{"compound": "In1 Ti1 Zr2", "space_group": "P4/mmm", "method": "N12-SX", "calculated bandgap [eV]": 0.00}
{"compound": "Fr2RhF5", "space_group": "P4/mmm", "method": "r2SCAN", "calculated bandgap [eV]": 0.68}
{"compound": "As1 Ba1 Br1 Mg1", "space_group": "P4/nmm", "system": "+1% biaxial strain parallel to (110)", "method": "MS2", "calculated bandgap [eV]": 1.47}
{"compound": "hexagonal Mn3Ge", "space_group": "P6_3/mmc", "system": "+2.4% biaxial strain parallel to (0001)", "method": "r2SCAN-L", "density of states within about 0.2 eV of the Fermi energy [states/eV per atom]": 0.686, "spin polarization near EF [%]": -6.04, "maximum site-projected spin moment [μB]": 3.315, "experiment": "unstrained Mn3Ge (hexagonal, breathing kagome, P63/mmc): ordered moment = 2.2 μB (for Mn, 10 K, polarized neutron diffraction)"}
{"compound": "C2 In2 La1 N1", "space_group": "P-3m1", "method": "r2SCAN", "average volume per atom [A^3/atom]": 15.2}
{"compound": "Ca1 F6 W1", "space_group": "P312", "method": "r2SCAN+SOC", "average volume per atom [A^3/atom]": 15.1}
{"compound": "P2 S4 Ti1 Zr3", "space_group": "Pm", "method": "optB88-vdW", "density of states within about 0.2 eV of the Fermi energy [states/eV per atom]": 0.461}
{"compound": "Mo1 O6 Y2", "space_group": "I-42m", "method": "LDA", "calculated min. direct gap [eV]": 3.793}
{"compound": "ilmenite-type ZnSiO3", "space_group": "R-3", "method": "PET-MAD-S 1.6 (machine-learned potential)", "average volume per atom [A^3/atom]": 8.9, "experiment": "ZnSiO3 (C2/c): volume = 11.05 Å³/atom (diffraction)"}
{"compound": "As1 In4 P2 Sb1", "space_group": "P3m1", "system": "-1% biaxial strain parallel to (0001)", "method": "r2SCAN", "total energy per atom referenced to zero strain [meV/atom]": 2.190, "mean in-plane stress (negative in compression) [GPa]": -1.250}
{"compound": "La1 O6 P1 Ra2", "space_group": "Fm-3m", "method": "PBEsol", "conduction-band effective mass [m0]": 1.48}
{"compound": "Al1 Ru3 Ta4", "space_group": "P4/mmm", "method": "PET-OMAD-S (machine-learned potential)", "remark": "without LO-TO splitting", "highest Γ-point phonon frequency [1/cm]": 290}
{"compound": "Cs2TaOCl5", "space_group": "I4mm", "method": "r2SCAN", "remark": "doubtful", "conduction-band effective mass [m0]": 1.76}
{"compound": "Co1 Fe2 Sn3", "space_group": "Cmmm", "method": "SevenNet-0 (machine-learned potential)", "K0 [GPa]": 104}
{"compound": "ScBi3Se4Cl4", "space_group": "Cm", "method": "LDA", "conduction-band effective mass [m0]": 0.31}
{"compound": "Al2 Nb1 Ti1", "space_group": "Pmn2_1", "method": "r2SCAN", "density of states within about 0.4 eV of the Fermi energy [states/eV per atom]": 0.604, "maximum zone-centre vibrational frequency of the computational cell [1/cm]": 368.3, "energy relative to the composition-weighted average of TiAl and NbAl in their Pnma forms [meV/atom]": -8.284}
{"compound": "Ca2 Pt2 Sn1", "space_group": "Immm", "method": "AM05", "density of states within about 0.2 eV of the Fermi energy [states/eV per atom]": 0.515}
{"compound": "Mn1 Ni2 Pt1", "space_group": "I-4m2", "method": "HSE06", "average volume per atom [A^3/atom]": 13.6}
{"compound": "YNiCu", "space_group": "P-6m2", "method": "r2SCAN", "resistivity–mean free path product in the basal plane [10⁻¹⁶ Ω m²]": 10.28, "out-of-plane (c-axis) ρλ product [10⁻¹⁶ Ω m²]": 13.36}
{"compound": "As1 Cl5 Fr2", "space_group": "I4mm", "method": "r2SCAN", "a-axis lattice constant [Å]": 7.858, "lattice parameter c [Å]": 9.566, "crystallographic density Dx [g cm⁻³]": 3.925, "nearest-neighbor distance averaged over all atoms [Å]": 2.725, "shortest Cl nearest-neighbour distance [Å]": 2.211, "d_max from Cl to its first coordination shell [Å]": 2.506}
{"compound": "MgTiPdIn", "space_group": "F-43m", "method": "HSE06", "frequency of the lowest Γ-point optical mode (negative values denote imaginary frequencies) [1/cm]": 65.45}
{"compound": "Pd2 Pt1", "space_group": "Cmcm", "system": "uniaxial strain ∥ [001]: -4.5%", "method": "r2SCAN+SOC", "average volume per atom [A^3/atom]": 15.0}
{"compound": "In1 O4 P1", "space_group": "Cmmm", "system": "shear strain of +5.4% between the [010] and [100] directions", "method": "M06", "calculated min. direct gap [eV]": 3.682}
{"compound": "N1 Ta1", "space_group": "P-62m", "method": "optB86b-vdW", "formation enthalpy [eV per atom]": -1.37, "experiment": "N1 Ta1 (phase not stated): formation enthalpy = -58.2 kcal/mol (298 K)"}